Simulation summary

Co3NiSi8 (Pmmm), +1% uniaxial strain along [001] / SevenNet-l3i5 (machine-learned potential) / volume 13 Å³/atom
B1 ScP / DFT-PBE / K_0 98 GPa
HfZr3C3N (No. 160), +0.8% (0001) biaxial strain / DFT-PBEsol / calculated energy gap 0.0 eV
L12 PdCu3 (No. 221), -2% (001) biaxial strain / PET-OMat-S (machine-learned potential) / volume 13 Å³/atom [measured: unstrained PdCu3 (Pm-3m): volume 12.56 Å³/atom (diffraction)]
MnB2 (No. 191), 15 GPa / DFT-PBEsol / calculated energy gap 0.0 eV [measured: MnB2 (P6/mmm) at ambient pressure: band gap 0 eV (a metal, no gap)]
LuTaO4 (No. 119) / DFT-PBE / frequency of the lowest Γ-point optical mode (negative values denote imaginary frequencies) 30.96 cm⁻¹ / average ε_∞ 4.407 / mean long-wavelength refractive index 2.099 / extraordinary minus ordinary refractive index -0.111 [measured: LuTaO4 (M'-type fergusonite, P2/a, P2/c): electronic permittivity 4.18 (ceramic, 300 K, infrared reflectivity fit)]
ScNbS4 (No. 82) / r²SCAN+D3(BJ) / hole effective mass m_h* harmonically averaged over directions 2.345 m₀
Ge5S7Se3 (P3m1) / optB88-vdW / calculated energy gap 0.0 eV
LiCdH2 (P4/mmm) / WC / density of states within about 0.2 eV of the Fermi energy 0.172 states/eV per atom / average Fermi velocity 9.127 10⁵ m/s
MnCoNi6 (No. 123) / PET-OMat-S (machine-learned potential) / K_0 181 GPa
SiZrTa2O8 (No. 115) / DFT-PBE / density of states within about 0.4 eV of the Fermi energy 0.387 states/eV per atom
CuS (No. 131), -1.5% [110] uniaxial strain / DFT-r2SCAN / volume 18 Å³/atom [measured: unstrained CuS (P63/mmc): volume 16.96 Å³/atom (295 K, diffraction)]
monoclinic Cu2SnS3, -1% (001) biaxial strain / PW91 / volume 21 Å³/atom [measured: unstrained Cu2SnS3 (Cc): volume 20.11 Å³/atom (diffraction)]
InP (R-3m) / r²SCAN+D3(BJ)+SOC / elastic stiffness c33 152.7 GPa / elastic stiffness c44 28.64 GPa
V2WCrN2 (No. 99) / DFT-r2SCAN / density of states within about 0.2 eV of the Fermi energy 0.461 states/eV per atom
anti-Ruddlesden-Popper Sr4Sb2O (I4/mmm) / DFT-PBE / density 4.646 g/cm3 / average nearest-neighbour interatomic distance 2.872 Å / lattice parameter a 5.007 Å / c-axis length 17.39 Å / mean bond length between the Sb site and its 9 nearest neighbours 3.506 Å
RbC8 (No. 191), +2% (0001) biaxial strain / PBE+D3 (remark: doubtful) / strain energy 20.45 meV per atom
Sn2CO2, nanosheet, +6% equibiaxial in-plane strain / WC / E_vac − E_VBM 6.9 eV
Hf3AlC2 (No. 194), lattice fixed to that of Ta3AlC2 / DFT-r2SCAN / average nearest-neighbour interatomic distance 2.286 Å / first-shell ⟨d⟩ at the Hf site 2.201 Å
NbOS (No. 65) / DFT-PBE / lattice parameter a 6.789 Å / unit-cell parameter b 8.625 Å / c-axis length 3.205 Å / density 4.989 g/cm3 / average nearest-neighbour interatomic distance 2.191 Å / shortest O nearest-neighbour distance 2.052 Å
RhAl3 (No. 221) / optB88-vdW / K_0 130 GPa
κ-Al2O3, -1% (001) biaxial strain / DFT-PBEsol / electron effective mass m* 0.38 m₀
Ga2AlBAs4 (No. 156), -1.5% [1-100] uniaxial strain / GFN1-xTB (tight binding) / strain energy 1.334 meV per atom / uniaxial stress (tension positive) -1.363 GPa
TaCu2 (No. 227) / DFT-PBE / ΔE_f 0.2 eV atom⁻¹